Calculated properties

According to HSE06, MgAlInSiO₆ [R3, #146] has a ΔHf of -2.61 eV atom⁻¹. According to GGA-PBEsol, rock-salt lanthanum monosulphide [Fm-3m, #225] has a cell length a of 5.804 Å, a volumetric mass density of 5.809 g/cm³ and an average nearest-neighbour interatomic distance of 2.902 Å. When it is measured, a = 5.854 Å and the density is 5.61 g/cm³ (x-ray). According to r2SCAN+rVV10, Mg₂Pd₂TeSeO₁₂ [C2, #5] has a theoretical minimum direct band gap of 2.108 eV. At the GGA-PBEsol level, Cu2GeSe3 [Cc] (-1% uniaxial strain along [100]) shows a cell length a of 6.690 Å, a unit-cell parameter b of 11.81 Å, a length of lattice vector c of 6.801 Å, a volumetric mass density of 5.702 g/cm³, an average nearest-neighbour interatomic distance of 2.374 Å and a minimum distance from Se to its nearest neighbors of 2.369 Å. Experiment gives Cu2GeSe3 (Cc) a = 6.77, b = 11.862, c = 6.771 Å (single crystal, 293 K, single-crystal X-ray diffraction, on the paper's own axes). Experiment gives unstrained Cu2GeSe3 (tetragonal) a density of 5.63 g/cm³ (300 K). According to PET-OMat-S (machine-learned potential), CdScPdNi [F-43m] has a V/N of 16.6 Å3/atom. At the optB88-vdW level, Ni₂Se [Cmcm, #63] (+2% strain applied along the [001] axis) shows a theoretical energy gap of 0.00 eV. According to rev-vdW-DF2+SOC, TaFe2 [Fd-3m] has a magnetic moment per atom of 0.88 μ_B/atom. According to r²SCAN, Ba2ZnO3 [P-3m1] has a V/N of 17.0 Å3/atom. In experiments on Ba2ZnO3 (C2/c), the volume is 17.36 Å³/atom (diffraction). At the BEEF-vdW level, NbVF₆ [I4/mmm, #139] shows a mean density of states in a window of roughly ±0.4 eV centred on EF of 0.495 states/eV per atom and a highest spin magnetic moment among all atomic sites of 2.398 μB. At the HSE06 level, La₂ScAlO₆ [R-3, #148] shows a ΔHf of -3.60 eV atom⁻¹. According to DD-r2SCANH, TeSe₃O [P1, #1] has a theoretical minimum direct band gap of 1.893 eV. According to GGA-PBEsol, YWO₄ [Cmmm, #65] (+3% equibiaxial strain in (010), other strain components zero) has a mean density of states in a window of roughly ±0.2 eV centred on EF of 0.409 states/eV per atom, an E_strained − E_unstrained of 36.13 meV/atom and an average in-plane stress (tensile positive) of 14.59 GPa. At the LDA level, gamma-molybdenum monocarbide shows a theoretical energy gap of 0.00 eV. In the lab, MoC (phase not stated) shows a band gap of 0 eV (a metal, no gap). According to optB88-vdW, Pd₃NiSn₂Sb₆ [R-3, #148] has a mean density of states in a window of roughly ±0.4 eV centred on EF of 0.433 states/eV per atom. At the r²SCAN level, BaAu [Pnma, #62] (remark: doubtful: it includes the strain energy of another functional's geometry) shows a ΔHf of -0.79 eV atom⁻¹. At the MACE-MPA-0 (machine-learned potential) level, ZrIrGa₅ [P4/mmm, #123] shows a G_VRH of 47.81 GPa, a Young's modulus (Voigt–Reuss–Hill average) of 126.4 GPa, a single-crystal elastic constant C11 of 190.7 GPa, a single-crystal elastic constant C12 of 57.26 GPa, a single-crystal elastic constant C13 of 93.08 GPa and a single-crystal elastic constant C33 of 201.4 GPa.